We ran DFT-PBE on TaTiFeO<sub>6</sub> (space group #102) and found that its calculated direct band gap is 0.73 eV. We ran hybrid DFT (HSE06) on CuNa<sub>3</sub>Te<sub>2</sub> (space group #72) and found that its calculated direct band gap is 2.00 eV. When RaAgO2Br (space group Cmcm) is calculated with hybrid DFT (HSE06), the calculated direct band gap is 2.99 eV. We ran hybrid DFT (HSE06) on ScIrF6 (space group Fm-3m) and found that its calculated direct band gap is 4.15 eV. We ran r2SCAN+U on FeBrCl2 (space group C2/m) and found that its calculated direct band gap is 2.01 eV. When CdPbTl<sub>2</sub>Se<sub>4</sub> (space group #5) is calculated with r2SCAN+rVV10, the calculated direct band gap is 0.57 eV. We ran r2SCAN+U on V<sub>2</sub>FeSbO<sub>8</sub> (space group #65) and found that its calculated direct band gap is 1.17 eV. We ran hybrid DFT (HSE06) on TaGaCa<sub>2</sub>O<sub>6</sub> (space group #148) and found that its calculated direct band gap is 6.21 eV, its volumetric mass density is 6.14 g/cm3 and its energy relative to competing phases is 17 meV atom⁻¹. We ran hybrid DFT (HSE06) on BaGaSiH (space group P-3m1) and found that its calculated direct band gap is 0.37 eV. We ran HSE06+D3 on AuNa<sub>3</sub>O<sub>2</sub> (space group #72) and found that its calculated direct band gap is 2.60 eV, its volumetric mass density is 6.01 g/cm3 and its energy relative to competing phases is -21 meV atom⁻¹. We ran hybrid DFT (HSE06) on Zn<sub>3</sub>SeO<sub>6</sub> (space group #146) and found that its calculated direct band gap is 2.87 eV. We ran r2SCANh on PbMg(CO3)2 (space group R32) and found that its calculated direct band gap is 5.29 eV, its calculated electronic band gap E<sub>g</sub> with SOC included is 4.72 eV, its volumetric mass density is 5.01 g/cm3 and its energy relative to competing phases is 26 meV atom⁻¹. When CrMnRbF<sub>6</sub> (space group #74) is calculated with DFT-PBE, the calculated direct band gap is 1.07 eV. We ran hybrid DFT (HSE06) on Si<sub>2</sub>O<sub>3</sub>ClF (space group #7) and found that its calculated direct band gap is 7.47 eV. We ran hybrid DFT (HSE06) on Y<sub>3</sub>SbSe<sub>6</sub> (space group #12) and found that its calculated direct band gap is 1.86 eV. We ran r2SCANh on LaLiOSe (space group #129) and found that its calculated direct band gap is 3.88 eV, its volumetric mass density is 5.27 g/cm3 and its energy relative to competing phases is -35 meV atom⁻¹. When Ti<sub>2</sub>CaO<sub>4</sub> (space group #98) is calculated with DFT (r2SCAN), the calculated direct band gap is 0.65 eV. When BiLaOSe<sub>2</sub> (space group #11) is calculated with hybrid DFT (HSE06), the calculated direct band gap is 1.02 eV. We ran hybrid DFT (HSE06) on HgPdSe2 (space group C2/m) and found that its calculated direct band gap is 1.84 eV. When GaGd<sub>3</sub>O<sub>6</sub> (space group #36) is calculated with hybrid DFT (HSE06), the calculated direct band gap is 5.46 eV and the volumetric mass density is 7.63 g/cm3. We ran r2SCAN+U on Cr<sub>4</sub>Rb<sub>3</sub>F<sub>12</sub> (space group #166) and found that its calculated direct band gap is 0.65 eV. We ran hybrid DFT (HSE06) on beta-V2O5 (space group P21/m) and found that its calculated direct band gap is 3.21 eV. Measurements on V2O5 (Pmmn) find a smallest direct gap of 2.3 eV (powder, diffuse reflectance). We ran hybrid DFT (HSE06) on Mo<sub>2</sub>LuCsO<sub>8</sub> (space group #49) and found that its calculated direct band gap is 5.01 eV. When Cs2LiInH6 (space group P-3m1) is calculated with r2SCANh, the calculated direct band gap is 2.91 eV, the volumetric mass density is 3.66 g/cm3 and the energy relative to competing phases is 35 meV atom⁻¹.